Simulation summary

* Fe-Ni-Ga compound Fe5NiGa2 (space group I4/mmm): vdW-DF-cx net moment 1.49 μB/atom
* Sc-Ni-Zn compound Sc2NiZn (space group P4/mmm): r²SCAN volume 17.0 Å³/atom
* Pt-Ag compound Pt3Ag (space group C2/m): GGA-PBEsol volume 15.3 Å³/atom; vs experiment: Pt3Ag (Pm-3m): volume = 14.83 Å³/atom (diffraction)
* Ti-W-Pt-Al compound TiWPtAl3 (space group Amm2): r²SCAN volume 15.0 Å³/atom
* platinum iridium silicide PtIrSi (space group P4/nmm): vdW-DF-cx density of states within about 0.2 eV of the Fermi level 0.474 states/eV per atom
* ordered Fe5Si0.5Ge0.5 (space group C2/m): GGA-PBEsol volume 10.9 Å³/atom
* InAlSe2 (space group I4/mcm): HSE energy of formation -0.81 eV/atom
* InAlTe3 (space group Cc): rMS-RPBEl volume 36.8 Å³/atom